dizirconium carbide (Zr2C) (P-3m1)
functional: PET-MAD-S 1.6 (machine-learned potential)
volume per atom: 17.9 Å3/atom

Cu2HfS3 (P21/m)
functional: HSE06
volume per atom: 19.6 Å3/atom

CmCdO2 (P4/mmm)
functional: PBEsol+U
volume per atom: 15.0 Å3/atom

BaScP (P4/nmm)
functional: r²SCAN
volume per atom: 32.3 Å3/atom

Mo5 Nb1 W2 (I4/mmm)
functional: r²SCAN
volume per atom: 15.9 Å3/atom

Zn2ZrTi3O10 (Cm)
functional: rigid-ion Morse (force field)
volume per atom: 12.1 Å3/atom

CdI2-type platinum(IV) oxide
functional: rev-vdW-DF2
volume per atom: 11.7 Å3/atom

Ir (R-3m)
functional: r²SCAN
volume per atom: 14.2 Å3/atom
experimental value: Ir (Fm-3m): volume 14.15 Å³/atom (diffraction)

CaLa2Ir (R-3m)
functional: PET-OMAD-S (machine-learned potential)
volume per atom: 35.6 Å3/atom

Pd5Au4Ag2 (P-1)
functional: r²SCAN
volume per atom: 16.2 Å3/atom

Ag3 Au2 (C2/m)
functional: r²SCAN
volume per atom: 17.4 Å3/atom

In7 Pt4 Rh2 Sn1 (Pm)
functional: PBEsol
volume per atom: 20.5 Å3/atom

Bi3 S2 Sb1 Se4 (Pm)
functional: HSE06+D3(BJ)
volume per atom: 26.0 Å3/atom

Mo1 Ni2 Si3 (Pmc21)
functional: PET-OMat-S (machine-learned potential)
volume per atom: 13.0 Å3/atom

S2 Se1 Y4 (R-3m)
functional: r²SCAN
volume per atom: 24.2 Å3/atom

Al1 As1 In1 P1 (P2221)
functional: r2SCAN0
volume per atom: 23.8 Å3/atom

wurtzite magnesium selenide
functional: PBEsol
volume per atom: 26.1 Å3/atom

Fe1 N6 Ti5 (C2/m)
functional: r²SCAN
remark: not the ground state
volume per atom: 9.5 Å3/atom

Li2CdSiS4 (I-4)
functional: HSE06
volume per atom: 20.9 Å3/atom

Be1 Cd2 Se1 Te2 (I-4m2)
functional: r²SCAN
volume per atom: 28.7 Å3/atom

Pd1 Sb2 Zr1 (P4/nmm)
functional: r²SCAN
volume per atom: 21.3 Å3/atom

Ag2CdSnS4 (Pmn21)
functional: PBEsol
volume per atom: 23.8 Å3/atom

Ba3 Ca4 Pb1 Te8 (I4/mmm)
functional: PBEsol
volume per atom: 36.0 Å3/atom

Mo4 Se10 Ta1 (P1)
functional: rVV10
volume per atom: 21.4 Å3/atom

SrMgTiPt2 (I-4m2)
functional: PBEsol
volume per atom: 20.7 Å3/atom

TeAsCl (Cmc21)
functional: PET-MAD-S 1.6+D3(BJ) (machine-learned potential)
volume per atom: 26.8 Å3/atom

Nb3W2Mo2 (Fmmm)
functional: r²SCAN
volume per atom: 16.6 Å3/atom

Ag1 Cl6 Cu1 Tl2 (I4/mmm)
functional: SevenNet-0 (machine-learned potential)
volume per atom: 26.4 Å3/atom

Ba2 Bi1 Cu3 O6 (P4/mmm)
functional: PBEsol
volume per atom: 14.8 Å3/atom

Ga1 Ti1 (I41/amd)
functional: PBEsol
volume per atom: 16.0 Å3/atom

Al1 As8 Ga4 In3 (Pm)
functional: PBEsol
volume per atom: 24.7 Å3/atom

Co3 Fe1 Ni3 (P63/m)
functional: SevenNet-0 (machine-learned potential)
volume per atom: 10.9 Å3/atom